Computed values

## Na2PdC2 (space group P-3m1), at 10 GPa
optB88-vdW results
theoretical E_g (direct): 0.885 eV
experimental value: Na2PdC2 (P-3m1) at ambient pressure: smallest direct gap = 2.09 eV (powder, diffuse reflectance)

## HfZrO4 (space group P-4m2), +1.5% biaxial strain in the (001) plane, other dimensions held
HSE06@PBE results
theoretical E_g (direct): 6.160 eV

## GeO2 (space group C2221)
HSE06 hybrid DFT results
theoretical E_g (direct): 5.001 eV
experimental value: GeO2 (rutile, P42/mnm): band gap = 4.6 eV (single crystal, spectroscopic ellipsometry)

## ordered In0.5Ga0.5P (space group No. 156), under uniaxial strain of -2% in the [1-100] direction
HSE06@PBE results
theoretical E_g (direct): 1.246 eV
experimental value: unstrained In0.5Ga0.5P (alloy, F-43m): band gap = 1.9 eV (298 K, direct, disordered, lattice-matched to GaAs, spectroscopic ellipsometry)

## O6Si2Ti (space group No. 5)
r2SCAN0 results
theoretical E_g (direct): 7.329 eV

## rutile F2Ni
HSE03 results
theoretical E_g (direct): 5.611 eV
highest spin moment of any atom: 1.778 Bohr magnetons
experimental value: band gap = 9.0 eV, ordered moment = 2 μB (tetragonal, for Ni, 23 K)

## ClNZn2 (space group No. 156)
AM05 results
theoretical E_g (direct): 0.219 eV
experimental value: ClNZn2 (Pna21): band gap = 3.21 eV

## GaGeO7ScSi (space group No. 1)
optB88-vdW results
theoretical E_g (direct): 3.999 eV

## ordered W0.5Mo0.5Se2 (space group No. 187), +1.6% biaxial strain parallel to (0001), zero out-of-plane strain
PBE0@PBE results
theoretical E_g (direct): 2.471 eV
experimental value: unstrained W0.5Mo0.5Se2 (alloy, P63/mmc): smallest direct gap = 1.6 eV (80 K, reflectance)

## O2Ti (space group No. 152), same cell size and shape as SnO2
PBEsol0 results
theoretical E_g (direct): 6.092 eV
experimental value: unstrained O2Ti (anatase, I41/amd): smallest direct gap = 3.98 eV (experiment quoted from earlier work)

## GeSnO4 (space group Cmmm)
HSE03 results
theoretical E_g (direct): 2.154 eV

## SnWO5 (space group I4mm)
HSE06@PBE results
theoretical E_g (direct): 3.985 eV

## In3PAs2 (space group Imm2)
rSCAN results
theoretical E_g (direct): 0.377 eV
experimental value: In3PAs2 (alloy, F-43m): band gap = 0.7 eV (0 K, transmission edge and photoluminescence)

## SnGeTe2, sheet
rev-vdW-DF2 results
theoretical E_g (direct): 0.759 eV

## Zn3InGaO6 (space group R3m)
DFT (PBE) results
theoretical E_g (direct): 0.949 eV

## LuInGa2O6 (space group P-3m1)
HSE06@PBE results
theoretical E_g (direct): 3.974 eV

## LaOS (space group No. 64), (001)-plane biaxial strain: -2.25%
r2SCAN meta-GGA results
theoretical E_g (direct): 2.446 eV

## N5Sc4Y (space group No. 12), +2% biaxial strain parallel to (001), zero out-of-plane strain
PBE0 results
theoretical E_g (direct): 2.568 eV

## tausonite (O3SrTi)
rSCAN results
theoretical E_g (direct): 2.535 eV
experimental value: smallest direct gap = 3.75 eV (cubic perovskite, Γ-Γ)

## Si2GeSn (space group P-4m2), +0.5% biaxial strain in the (110) plane
DFT-LDA results
remark: doubtful: the gap is so narrow that the bands may be crossed or inverted
theoretical E_g (direct): 0.132 eV

## HfS8SnZr2 (space group No. 8)
PBE+D3(BJ) results
theoretical E_g (direct): 0.810 eV

## CaHfNbO6Rb (space group No. 216)
DFT-LDA results
theoretical E_g (direct): 2.435 eV

## Mg2O7Sb2 (space group No. 12)
HSE06@PBE results
theoretical E_g (direct): 4.246 eV

## Ga2AlBN4 (space group P3m1)
GW (G0W0@PBE) results
theoretical E_g (direct): 3.709 eV